formula, space group, system, functional, remark, mean atomic volume [Å3/atom], measured
Ca3Cu2O4Cl2, #139, -0.5% biaxial strain in the (001) plane, MACE-MPA-0 (machine-learned potential), -, 14.9, -
Mn2Fe2Co10NiPd, #139, -2% biaxial strain in the (001) plane, MACE-MPA-0 (machine-learned potential), -, 11.5, -
Mo2Cr2CN3, #156, +1.5% biaxial strain in the (10-10) plane, DFT (PBE), doubtful, 9.4, -
Hf5Al2C3, R-3m, -1.2% uniaxial strain along [11-20], DFT (PBE), -, 15.8, -
Mg2SSe, #156, -, DFT (r2SCAN), -, 24.3, -
HfTiO4, R-3m, -, PET-OMat-S (machine-learned potential), -, 10.2, -
CuInGeS4, #82, -2.4% biaxial strain in the (001) plane, DFT (PBE), -, 22.7, -
TaNbW2, #10, -3% uniaxial strain along [010], DFT (PBE), -, 16.8, -
CdSnSbBi, #25, -2% biaxial strain in the (100) plane, rev-vdW-DF2, -, 28.2, -
cubic caesium cadmium chloride, #221, -, vdW-DF-C09, -, 28.4, volume 28.12 Å³/atom (diffraction)
TiS2 (titanium(IV) sulfide), #225, -, DFT (PBEsol), -, 17.2, TiS2 (C2/m): volume 39.12 Å³/atom (diffraction)
NiSi (nickel monosilicide), #59, -, DFT (PBE), -, 11.7, NiSi (Pnma): volume 12.10 Å³/atom (diffraction)
Au3In2Sn, #12, -, AM05, -, 20.6, -
TiCr3Al2C2, #156, -1.2% uniaxial strain along [11-20], PET-OMAD-S (machine-learned potential), -, 11.3, -
Hf4ZrN5, #139, -, PET-MAD-S 1.6 (machine-learned potential), -, 11.7, -
In2GaAlN4, #8, +2.4% biaxial strain in the (001) plane, PET-OMat-S (machine-learned potential), -, 13.9, -
TaNbCN, R3m, -, PET-OMAD-S (machine-learned potential), -, 10.8, -
B4 magnesia, -, -, MACE-MPA-0 (machine-learned potential), -, 12.1, "MgO (Fm-3m): volume 9.35 Å³/atom (300 K, diffraction)"
Mg2GeO4 (magnesium orthogermanate), #164, -, rigid-ion Morse (force field), -, 11.4, Mg2GeO4 (Fd-3m): volume 10.01 Å³/atom (diffraction)
MgIn2GeO6, #146, -, SevenNet-l3i5 (machine-learned potential), -, 11.5, -
zinc-blende SiGe, #216, -0.8% biaxial strain in the (110) plane, Tersoff (force field), -, 21.0, -
TiTaNb2Co8, #160, -, MACE-MPA-0 (machine-learned potential), -, 12.7, -
InBPAs, #160, -, PET-OMat-S+D3(BJ) (machine-learned potential), -, 19.3, -
diamond cubic Si, Fd-3m, -, DFT (r2SCAN), -, 20.1, "volume 20.02 Å³/atom (300 K, diffraction)"